Calculations on a neutral Sn antisite on the Si site (site 1 of 4) in rhombohedral SnSi4C5 [R3m] (40-atom cell) with GFN1-xTB (tight binding) yield a computed widest gap near the Fermi level of 1.775 eV and a computed gap between filled and empty levels of 1.775 eV.
With B3LYP+D3(BJ), we obtain for N substituting for O in MgZnO2 [R-3m] (under -1.5% of biaxial strain in the (0001) plane ({111} on the underlying cubic axes), 1 in 26) a computed widest gap near the Fermi level of 3.534 eV, a computed gap between filled and empty levels of 0.000 eV, a net spin moment of the cell of 1 μB and a largest spin moment on one atom of 0.494 μB. When Mg0.5Zn0.5O (alloy) is measured, the band gap is 4.5 eV (film).
Calculations on a neutral Si-on-Zr antisite (site 3 of 3) in ZrSiC2 [P3m1] (36-atom cell) with HSE06@PBE yield a computed widest gap near the Fermi level of 0.997 eV and a computed gap between filled and empty levels of 0.997 eV.
Calculations on a neutral Zn-site vacancy in rhombohedral zinc metasilicate [R32] (40-atom cell) with PBE yield a computed widest gap near the Fermi level of 3.003 eV and a computed gap between filled and empty levels of 0.000 eV.
With WC, we obtain for a neutral O-site vacancy (next to 1 Al and 3 Zn) in rhombohedral ScZnAlO4 [R3m] (under -3% of biaxial strain in the (0001) plane (on the ordered crystal's own axes), 28-atom cell) a computed widest gap near the Fermi level of 2.730 eV and a computed gap between filled and empty levels of 2.730 eV.
With HSEsol, we obtain for orthorhombic In3P2As [C222] a computed widest gap near the Fermi level of 0.743 eV and a computed gap between filled and empty levels of 0.743 eV.
Calculations on monoclinic WMo3Se2Te6 [Pm] with HSE06 yield a computed widest gap near the Fermi level of 1.194 eV and a computed gap between filled and empty levels of 1.194 eV.
Calculations on hexagonal La2O3 [P-3m1] with PBEsol yield a computed widest gap near the Fermi level of 3.771 eV and a computed gap between filled and empty levels of 3.771 eV. In experiments on it, the band gap is 6.0 eV (approximate).
Calculations on SiS2 [P21/c] with r2SCAN+D3(BJ) yield a computed widest gap near the Fermi level of 3.409 eV and a computed gap between filled and empty levels of 3.409 eV.
Calculations on a neutral O vacancy (site 2 of 2) in BaSr2Ti3O9 [P-3m1] (30-atom cell) with PW91 (remark: doubtful) yield a computed widest gap near the Fermi level of 1.739 eV.
Calculations on tetragonal BSbO4 [I4_1/amd] with B3LYP (remark: doubtful) yield a computed widest gap near the Fermi level of 3.691 eV.
With HSE06@PBE, we obtain for a neutral O-site vacancy (site 3 of 5) in monoclinic silica [C2] (24-atom cell) a computed widest gap near the Fermi level of 6.179 eV and a computed gap between filled and empty levels of 6.179 eV. In the lab, undoped SiO2 (P3221) shows an optical gap of 9.65 eV (low-loss EELS onset).
Calculations on a C atom occupying a N lattice site (site 6 of 6) in monoclinic GaAl5N6 [Cm] (16.7% C) with LAK yield a computed widest gap near the Fermi level of 3.204 eV and a computed gap between filled and empty levels of 0.000 eV.
Calculations on orthorhombic Sn2SiGeO8 [Immm] with revTPSS yield a computed widest gap near the Fermi level of 1.445 eV and a computed gap between filled and empty levels of 1.445 eV.
Calculations on a neutral O-site vacancy (site 4 of 4) in orthorhombic GeSi3O8 [Pmmm] (36-atom cell) with HSE06@PBE yield a computed widest gap near the Fermi level of 3.584 eV and a computed gap between filled and empty levels of 3.584 eV.
With HSEsol, we obtain for orthorhombic LiC [Immm] (under -1% of biaxial strain in the (001) plane) a computed widest gap near the Fermi level of 4.539 eV and a computed gap between filled and empty levels of 4.539 eV.
Calculations on a neutral Te-site vacancy (10-fold site) in orthorhombic BaTiTe2H2 [Pmm2] (under +0.75% of biaxial strain in the (100) plane (on the ordered crystal's own axes), 24-atom cell) with HSEsol yield a computed widest gap near the Fermi level of 0.216 eV and a computed gap between filled and empty levels of 0.216 eV.
Calculations on a neutral Se antisite on the Te site in monoclinic Ge3SSeTe [Cm] (24-atom cell) with HSEsol yield a computed widest gap near the Fermi level of 0.534 eV and a computed gap between filled and empty levels of 0.534 eV.
Calculations on a neutral Ta antisite on the Nb site in tetragonal TaNb2VO10 [P-4] (28-atom cell) with TPSS yield a computed widest gap near the Fermi level of 2.241 eV and a computed gap between filled and empty levels of 2.241 eV.
Calculations on Ni substituting for Li in RbLiO [P63/mmc] (1 in 8) with HSE06 yield a computed widest gap near the Fermi level of 2.117 eV, a computed gap between filled and empty levels of 0.000 eV, a net spin moment of the cell of 1 μB and a largest spin moment on one atom of 0.861 μB.
With HSE06, we obtain for orthorhombic W2S3Se [Pmm2] (remark: doubtful: the step to a band edge, which was taken from another method's bands, may not hold here) a computed widest gap near the Fermi level of 1.456 eV and a computed gap between filled and empty levels of 1.456 eV.
With PBEsol+D3(BJ), we obtain for a neutral O vacancy (site 2 of 6) in CaZn5O6 [P3m1] (36-atom cell) a computed widest gap near the Fermi level of 0.956 eV and a computed gap between filled and empty levels of 0.956 eV.
With PBE0, we obtain for a Fe atom occupying a Ti lattice site in orthorhombic BaPbTi2O6 [Imm2] (25% Fe) (remark: doubtful) a computed widest gap near the Fermi level of 1.656 eV.
With AM05, we obtain for a C atom occupying a N lattice site (site 1 of 3) in trigonal Ga5AlN6 [P31m] (16.7% C) a computed widest gap near the Fermi level of 2.071 eV and a computed gap between filled and empty levels of 0.000 eV.
Calculations on a neutral Se-site vacancy in rhombohedral BeZn3S3Se [R3m] (32-atom cell) with HSE03 yield a computed widest gap near the Fermi level of 2.208 eV and a computed gap between filled and empty levels of 2.208 eV.
With HSE06, we obtain for a neutral Pb antisite on the Sn site (next to 6 Te) in trigonal Sn2PbSeTe2 [P3m1] (24-atom cell) a computed widest gap near the Fermi level of 0.269 eV and a computed gap between filled and empty levels of 0.269 eV.
With HSEsol, we obtain for triclinic InGa7As8 [P1] a computed widest gap near the Fermi level of 1.042 eV and a computed gap between filled and empty levels of 1.042 eV.
Calculations on a P atom occupying a Se lattice site in a sheet of Sn2PtS4Se2 (1 in 6) with HSE06 (remark: doubtful) yield a computed widest gap near the Fermi level of 1.108 eV.
With r2SCAN, we obtain for rhombohedral NaAgClBr [R3m] a computed widest gap near the Fermi level of 2.798 eV and a computed gap between filled and empty levels of 2.798 eV.
Calculations on a neutral Sc-site vacancy (site 1 of 2) in monoclinic Y3Sc2InN6 [Pm] (24-atom cell) with PBEsol (remark: doubtful: the moment doesn't fit the electron count, so bands are partly filled on this k-mesh) yield a computed widest gap near the Fermi level of 0.996 eV and a computed gap between filled and empty levels of 0.000 eV.
Calculations on a Pb atom occupying an Al lattice site in rhombohedral scandium aluminate [R3c] (12.5% Pb) with PBE0 (remark: doubtful) yield a computed widest gap near the Fermi level of 2.468 eV.
Calculations on trigonal Cd2SSe [P3m1] with HSE06 yield a computed widest gap near the Fermi level of 1.707 eV and a computed gap between filled and empty levels of 1.707 eV.